DFT results

8H-ZnS (P63mc), -0.8% biaxial strain in the (11-20) plane by vdW-DF-C09 -> calculated lowest direct bandgap 2.297 eV; vs experimental value: unstrained ZnS (8H, P63mc): band gap 3.83 eV
wolframite-type magnesium molybdate by GGA-PBEsol -> lowest ω$_{opt}$(Γ) (< 0 if imaginary) 109.7 cm^-1, direction-averaged optical dielectric constant 4.867, mean long-wavelength refractive index 2.206; vs experimental value: MgMoO4 (C2/m): refractive index 1.82 (powder, at 589 nm, least principal value, grain immersion in white light)
wurtzite aluminium antimonide, +1.5% biaxial strain in the (0001) plane by HSE -> calculated lowest direct bandgap 1.379 eV; vs experimental value: AlSb (F-43m): smallest direct gap 2.22 eV (single crystal, 300 K, p-type, electroreflectance)
KRbLaBiSe$_4$ (P2/m, No. 10) by vdW-DF3-opt1 -> average volume per atom 31.4 A^3/atom
Nb$_5$Au (P4/mmm, No. 123) by PET-OMat-S (machine-learned potential) (remark: without LO-TO splitting) -> highest Γ-point phonon frequency 215 cm^-1
Ba2SiSe4 (P21/m) by r²SCAN -> mean Se NN distance 2.271 Å
Cs2HfCl4Br2 (C2/m), +2% biaxial strain in the (100) plane by vdW-DF3-opt1 -> average volume per atom 31.4 A^3/atom
fluorite-type PtSn$_2$ (Fm-3m, No. 225) by BEEF-vdW -> average volume per atom 24.0 A^3/atom; vs experimental value: volume 22.25 Å³/atom (diffraction)